Co4GeSi3 (No. 4), at 7.5 GPa; DFT (PBEsol); calculated band gap 0.00 eV
WZ gallium monoarsenide, at 1 GPa; PBE0; calculated band gap 1.56 eV; vs experimental value: GaAs (zincblende, F-43m) at ambient pressure: band gap 1.42 eV (300 K, spectroscopic ellipsometry)
In2GaAs2Sb (P-3m1), -2.4% biaxial strain in the (0001) plane, other dimensions held; optB88-vdW; calculated band gap 0.00 eV
Ge5SiN8 (No. 166); mBJ; calculated band gap 3.54 eV
rutile hafnium(IV) oxide (No. 136), +0.8% biaxial strain in the (001) plane; HSE06@PBE; calculated band gap 5.78 eV; vs experimental value: unstrained HfO2 (monoclinic, P21/c): band gap 5.7 eV
Li4Cl3Br (No. 65), -2% uniaxial strain along [100]; r2SCAN meta-GGA; calculated band gap 6.43 eV
Fe4RhCo3 (No. 123), -3.6% biaxial strain in the (001) plane; optB88-vdW; calculated band gap 0.00 eV
LuTaO4 (P-4m2); HSEsol; calculated band gap 3.72 eV
Ga3B2N5 (No. 119), +1.5% shear strain between [001] and [110]; r2SCAN meta-GGA; calculated band gap 3.35 eV
willemite-II trisilicon tetranitride, -2% biaxial strain in the (001) plane; PBE0@PBE; calculated band gap 6.18 eV; vs experimental value: unstrained Si3N4 (amorphous): band gap 5.0 eV (approximate value)
Fe2Co7Mn (No. 156); r2SCAN meta-GGA; calculated band gap 0.00 eV
W4SeS7 (No. 8); r²SCAN+rVV10; calculated band gap 1.09 eV
Ti3WSi8 (No. 38); PBE+rVV10L; calculated band gap 0.00 eV
In2SbAs (No. 115), at 6 GPa; PBE0 (remark: doubtful: the run may have ended in a false, metastable or unconverged electronic or spin state); calculated band gap 0.00 eV; vs experimental value: InAs0.50Sb0.50 (alloy, zinc blende, F-43m): band gap 0.11 eV (film, 5 K, magneto-infrared transmission)
LiPbLaHf3O9 (No. 156); SCAN; calculated band gap 4.06 eV
lead hafnium oxide (No. 38); r2SCAN meta-GGA; calculated band gap 3.11 eV; vs experimental value: PbHfO3 (perovskite, Pbam): band gap 3.4 eV (optical measurement)